{"compound": "orthorhombic In₄NAs₃", "space_group": "Amm2, #38", "method": "PBEsol", "mean atomic volume [Å³/atom]": 24.5}
{"compound": "cubic SnMg₆O₈", "space_group": "Fm-3m, #225", "method": "PBEsol", "lowest zone-center optical phonon frequency (negative if imaginary) [1/cm]": 174.7, "average ε_∞": 3.337, "isotropically averaged refractive index n(λ → ∞)": 1.827, "birefringence (n_e − n_o)": 0.000}
{"compound": "trigonal Y₂Cs₂S₃Te", "space_group": "P3m1, #156", "system": "-4.5% biaxial strain in the (0001) plane, other dimensions held", "method": "r2SCAN", "average nearest-neighbor distance [Å]": 2.932, "d_min(Y–first shell) [Å]": 2.725, "maximum distance from Y to its first-shell neighbors [Å]": 2.996}
{"compound": "monoclinic TiRb₂Cl₂Br₄", "space_group": "C2/m, #12", "method": "LDA", "remark": "doubtful", "harmonic average of the effective mass of holes over crystal directions [m_0]": 2.000}
{"compound": "tetragonal SnAlCuSe₄", "space_group": "I-4, #82", "method": "MACE-MPA-0 (machine-learned potential)", "mean atomic volume [Å³/atom]": 25.7}
{"compound": "TiFeTe", "space_group": "F-43m", "method": "DD-r2SCANH", "theoretical band gap [eV]": 1.60}
{"compound": "tetragonal AgLuOSe", "space_group": "P4/nmm, #129", "method": "HSE06", "theoretical band gap [eV]": 1.81}
{"compound": "tetragonal CuAuHf₂", "space_group": "P4/mmm, #123", "method": "WC", "density of states within about 0.2 eV of the Fermi energy [states/eV per atom]": 1.121, "Fermi velocity averaged over the Fermi surface [10⁵ m/s]": 2.698}
{"compound": "monoclinic Ga2S3", "space_group": "Cc", "system": "-1.5% uniaxial strain along [010], other dimensions held", "method": "HSE06", "theoretical smallest direct gap [eV]": 2.941, "strain energy E_s [meV atom⁻¹]": 0.972, "σ_uniaxial (tensile > 0) [GPa]": -0.939, "experiment": "unstrained Ga2S3 (monoclinic, Cc): band gap 3.05 eV (single crystal, 300 K, thermoreflectance)"}
{"compound": "orthorhombic CsHO", "space_group": "Cmc2₁, #36", "method": "r2SCAN", "maximum distance from H to its first-shell neighbors [Å]": 0.971}
{"compound": "orthorhombic GaSc₂P", "space_group": "Cmcm, #63", "system": "-0.5% biaxial strain in the (001) plane", "method": "PBEsol", "mean atomic volume [Å³/atom]": 18.6}
{"compound": "cubic Sc₃LuN₄", "space_group": "P-43m, #215", "method": "PBEsol", "compression modulus [GPa]": 144}
{"compound": "trigonal Al₃InSc₂N₆", "space_group": "P3m1, #156", "system": "on the lattice of Sc2GaAl3N6", "method": "DD-RSH-CAM", "theoretical smallest direct gap [eV]": 3.803}
{"compound": "tetragonal In₂GeTe", "space_group": "I-42d, #122", "method": "HSE06", "a [Å]": 6.397, "lattice parameter c [Å]": 12.83, "crystallographic density D_x [g cm⁻³]": 5.441, "average nearest-neighbor distance [Å]": 2.702, "average distance d_avg from Te to the 4 nearest atoms [Å]": 2.940}
{"compound": "orthorhombic Y₃ZnN", "space_group": "Pmmm, #47", "method": "LDA", "remark": "without LO-TO splitting", "highest Γ-point phonon frequency [1/cm]": 466}
{"compound": "orthorhombic Al₂InSb₃", "space_group": "Pmn2₁, #31", "method": "PBEsol", "remark": "without LO-TO splitting", "highest Γ-point phonon frequency [1/cm]": 322}